DFT results

rhombohedral IrCo₆ in R3̄ | PBEsol (remark: without LO-TO splitting) | top optical phonon: 251 cm-1
hexagonal tungsten mononitride in P6₃/mmc, Sn-on-W substitution (site 1 of 2), 1 in every 16 substituted | PBEsol | lattice constant a: 2.845 Å | lattice constant c: 11.59 Å | mean distance from the doped site to its 6 nearest neighbours: 2.259 Å | change in volume per atom: 1.397 %
rhombohedral AlBN₂ in R3m, neutral Al monovacancy, 28-site supercell, all Δμ = 0 relative to the elemental phases | LDA (remark: doubtful: it includes the strain energy of another functional's geometry) | defect formation energy: 8.2 eV
monoclinic ZrTiS₄(0 1 0) surface in P2₁/m, 5.5 Å thick film | PBE | calculated smallest direct gap: 0.578 eV
orthorhombic Ge₂Si(0 0 1) surface in Cmcm, d_slab = 13.1 Å, hydrogen termination | PBE | calculated smallest direct gap: 0.362 eV
rhombohedral InGaN₂ in R3m, neutral N monovacancy (next to 3 Ga and 1 In), 28 atoms/cell | PBEsol | mean outward shift of the defect site's first shell of neighbours: 0.048 Å | largest shift of a host atom: 0.330 Å
hexagonal Li3Sb in P63/mmc | PBEsol | volume: 19 Å³/atom; vs measured: volume 19.88 Å³/atom (diffraction)
triclinic Ca₈P₂SbAsI₄ in P1̄ | PBE+D3(BJ) | energy of formation: -1.6 eV/atom
monoclinic YScIn₂N₄ in P2/m | PBEsol (remark: doubtful: it includes the strain energy of another functional's geometry) | energy of formation: -0.9 eV/atom
orthorhombic Ca₂AuN in Cmcm | PBEsol | volume: 19 Å³/atom; vs measured: volume 19.89 Å³/atom (diffraction)
LaBC in I4mm | SevenNet-0 (machine-learned potential) | energy of mixing from LaC2 and LaB2 in the I4/mmm structure: -21.75 meV/atom
orthorhombic CuBiSCl₂ in Cmcm | r2SCAN+D3(BJ) | lattice constant a: 4.010 Å | lattice constant b: 12.55 Å | lattice constant c: 8.473 Å; vs measured: a = 3.969, b = 12.786, c = 8.597 Å (diffraction, on the paper's own axes)
orthorhombic TiAl₂(1 0 0) surface in Cmmm, 11.8 Å thick film | PBE | density of states within about 0.2 eV of the Fermi level: 0.646 states/eV per atom
fcc nickel | PET-OMat-S (machine-learned potential) | longitudinal speed of sound in a polycrystal: 6.045 km/s | transverse speed of sound in a polycrystal: 3.207 km/s | elastic Debye temperature: 483.2 K; vs measured: longitudinal speed of sound 5850 m/s, transverse speed of sound 3 km/s (approximate), Debye temperature 450 K (face-centered cubic, calorimetric, low-temperature specific heat)
orthorhombic SnGe in Fmmm | PBE | volume: 24 Å³/atom
FeB-type titanium monosilicide | r2SCAN | energy of formation: -0.8 eV/atom; vs measured: formation enthalpy -0.853 eV/atom (298 K)
monoclinic TiGe₂O₆(0 0 1) surface in C2, 17.6 Å thick film | PBE | surface energy: 0.4 J/m2
ZrHfO4 in P-4m2, neutral Zr vacancy, 24-atom cell | HSE06@PBE | calculated widest gap near the Fermi level: 3.246 eV | calculated gap between filled and empty levels: 1.573 eV | net spin moment of the cell: 4 μB | largest spin moment on one atom: 0.406 μB
monoclinic B₄PN₃ in Cm | LDA | hole mass (harmonic mean over directions): 0.341 m_e | shear modulus (Hill average): 266.7 GPa | Young's modulus (Hill average): 615.9 GPa | highest zone-centre vibration of the computed cell: 1097 cm⁻¹ | energy of mixing from BN and BP in the P63mc structure: 481.7 meV/atom | Poisson's ratio (Hill average): 0.155
monoclinic Cd₃Zn₂Se₄Te(0 1 0) surface in Cm, 6.5 Å thick film | PBE+D3 (remark: doubtful: it includes the strain energy of another functional's geometry) | surface energy: 0.5 J/m2
tetragonal strontium diazenide in I4/mmm, neutral N monovacancy, 24-atom simulation cell, N-rich chemical potentials | r2SCAN | defect formation energy: 0.9 eV
rhombohedral Zr₅C₂N₃ in R3̄m, Hf-on-Zr substitution (site 3 of 3), doped with 20% hafnium | PBEsol | lattice constant a: 3.248 Å | lattice constant c: 39.77 Å | mean distance from the doped site to its 6 nearest neighbours: 2.241 Å | change in volume per atom: -0.740 %
monoclinic HfZrN₂ in C2/m, C-on-N substitution (next to 2 Hf and 4 Zr), doped with 12.5% carbon | PBEsol | density of states within about 0.4 eV of the Fermi level: 0.288 states/eV per atom
tetragonal InAlSb₂ in P4̄m2, Ge-on-Sb substitution, 1 in every 16 substituted | PET-MAD-S 1.6 (machine-learned potential) | substitution energy: 0.7 eV